Calculations on Sc3Rh4Cu (No. 123) (spin-orbit: if heavy) with r²SCAN yield a r2SCAN electron-phonon resistivity at 300 K in the lowest-resistivity direction, including any SOC correction of 10.27 μΩ·cm, a resistivity anisotropy ρ_max/ρ_min (r2SCAN, with any spin-orbit correction) of 1.24, an electrical resistivity due to phonon scattering at 77 K in the Ziman approximation, using r2SCAN with any correction for spin-orbit interaction of 2.06 μΩ·cm, a relative temperature coefficient of the electron-phonon resistivity, d(ln ρ)/dT, at 300 K of 0.356 % per K, an electron transport relaxation time τtr at 300 K (Drude model, r2SCAN, incl. any SOC correction) of 19.6 fs and a ħω_p (r2SCAN, incl. any SOC correction) of 4.60 eV. With r²SCAN, we obtain for strontium zirconium selenide (No. 62) a ρ_calc of 5.26 g cm⁻³, a formation energy with respect to competing phases of 12 meV per atom and a cohesion energy of 4.90 eV per atom. With r²SCAN, we obtain for Hf3O (No. 167) an electron mean free path–resistivity product λρ_0 of 38.4 10⁻¹⁶ Ω m², a best-axis ρλ product of 23.3 10⁻¹⁶ Ω m², a ρλ along the worst axis of 57.0 10⁻¹⁶ Ω m² and a degree of current spin polarization (negative when minority-spin dominated) of 0.00 %. With r²SCAN, we obtain for LaBiAl2O6 (Imm2) (remark: without LO-TO splitting) a highest Γ-point phonon frequency of 764 cm^-1. Calculations on MgIn2GeN4 (No. 121) with HSE06 yield a theoretical band gap of 1.98 eV. With r2SCAN, at 300 K with vibrations, we obtain for Ag2SiSe3 (No. 14) a vibrationally corrected r²SCAN volume at 300 K of 24.77 Å³ per atom. Calculations on BiMn2O6 (No. 162) with r2SCAN+U (remark: without scattering by spins) yield an a-axis lattice thermal conductivity κ_lat at 300 K (r2SCAN+U, phonon BTE) of 9.27 W/(m·K), a lattice thermal conductivity along the b axis at 300 K (BTE, r2SCAN+U) of 9.27 W/(m·K), a phonon thermal conductivity in the c direction at 300 K from the BTE with r2SCAN+U force constants of 5.65 W/(m·K), a largest principal value of the r2SCAN+U BTE lattice thermal conductivity tensor at 300 K of 9.27 W/(m·K) and a r2SCAN+U BTE mean phonon thermal conductivity at 300 K neglecting phonon-isotope scattering of 8.08 W/(m·K). With Boltzmann equation in r2SCAN, we obtain for CaMn2Bi2 (No. 164) (remark: without scattering by spins) a highest-to-lowest directional ratio of lattice thermal conductivity κl at 300 K obtained by solving the BTE with r2SCAN force constants of 1.08, a smallest eigenvalue of the κL tensor at 300 K (r2SCAN-BTE) of 3.85 W/(m·K) and a r2SCAN direction-averaged lattice thermal conductivity κL at 300 K of 4.06 W/(m·K). Calculations on TmRhO3 (No. 62) with r2SCAN+rVV10 yield a ρ_calc of 9.72 g cm⁻³ and a formation energy with respect to competing phases of -58 meV per atom. With r2SCAN+U with independent particles and r2SCAN+U's gap, where absorption reaches 1 per μm, we obtain for pseudobrookite-type ferrous dititanate (gap: own, wavelength: 589, thickness: 500) (remark: by direct transitions alone, 0.10 eV above the indirect gap) an E(α = 1 μm⁻¹) of 1.56 eV. With an optimally tuned hybrid (PBE-based, with a spin-orbit correction), we obtain for barium yttrium oxide (No. 62) a theoretical energy difference ΔEg between the smallest direct and fundamental band gaps using the optimally tuned (OT) hybrid of 0.00 eV. With r2SCAN+rVV10, we obtain for BaMg2P2 (No. 164) a net magnetization of 0.00 μ_B/atom. Calculations on KMgBi (No. 129) (temperature: 300, mass of: K, mass: 85.0) with Boltzmann equation in r2SCAN, with K's mass set to 85 yield an orientation-averaged phonon thermal conductivity at 300 K from the Boltzmann transport equation using r²SCAN and a modified mass for one element of 2.86 W/(m·K), a lattice thermal conductivity along the most conductive direction at 300 K (BTE, r2SCAN, atomic mass of one element changed) of 3.64 W/(m·K), a lowest directional κL at 300 K (r2SCAN, phonon BTE, mass of one element altered) of 1.31 W/(m·K), a ratio of maximum to minimum directional lattice thermal conductivity at 300 K from the Boltzmann transport equation with r2SCAN and an altered atomic mass for one element of 2.78, a mean phonon thermal conductivity of the isotopically pure crystal at 300 K from the Boltzmann transport equation in r2SCAN, with the mass of one element altered of 2.93 W/(m·K) and a mean phonon Γ/ω at 300 K (r2SCAN BTE, atomic mass of one species altered) of 1.25 %. With r²SCAN, we obtain for fluorite ceric oxide a V/N of 13.4 Å³ per atom. Measurements on it find a volume of 13.18 Å³/atom (298 K, diffraction). Calculations on a (10-11)-oriented Fe6Si2B surface (No. 189) with r²SCAN yield an E_surf of 2.40 J/m2. With PBEsol, we obtain for the (111) surface of Zr3AlO (Pm-3m) an E_surf of 1.65 J/m2.